Computed values

WC predicts that fcc CrH2 (remark: not the ground state) has a net magnetic moment of 0.19 μB per atom. r2SCAN predicts that Mn6InGaC2 (Fm-3m) (magnetic ordering: ferromagnetic) has a net magnetic moment of 1.95 μB per atom. HSE06 predicts that a 2D sheet of MoSTe (in the HfSTe lattice) has a net magnetic moment of 0.70 μB per atom. PBE+D3(BJ) predicts that GaVTe4 (P-6m2) (in the AlVTe4 lattice) has a net magnetic moment of 0.14 μB per atom. r2SCAN gives Ba2CoMoO6 (Fm-3m) a net magnetic moment of 0.30 μB per atom. r2SCAN+rVV10 gives MnSi (P213) (in the MnGe lattice) a net magnetic moment of 1.13 μB per atom. In the lab, unstrained MnSi (cubic B20, P213) shows a saturation moment per atom of 0.2 μB (single crystal, SQUID magnetometry). revPBE predicts that Ni2AuAg (P2/m) has a net magnetic moment of 0.24 μB per atom. RPBE gives CoPd2Ni (P4/mmm) ((110) in-plane biaxial strain of +3%) a net magnetic moment of 0.87 μB per atom. r2SCAN predicts that SrAuMnAs2 (I-4m2) has a net magnetic moment of 0.83 μB per atom. PW91 predicts that Ni2CoPd (P-6m2) has a net magnetic moment of 0.84 μB per atom. LDA gives Na3GdBr6 (R3) (+1.5% uniaxial deformation along [0001]) a net magnetic moment of 0.70 μB per atom. r2SCAN predicts that LiMnF4 (Pbcn) has a net magnetic moment of 0.67 μB per atom. revPBE predicts that a 2D sheet of CrNbSe4 (biaxially strained in plane by +2.4%) has a net magnetic moment of 0.50 μB per atom. r2SCAN gives PbLaFeTiO6 (F-43m) a net magnetic moment of 0.50 μB per atom. r2SCAN predicts that MnO (Pmc21) has a net magnetic moment of 0.00 μB per atom. PBE predicts that MnOsPtGa (R3m) (+4.5% uniaxial deformation along [0001]) has a net magnetic moment of 0.00 μB per atom.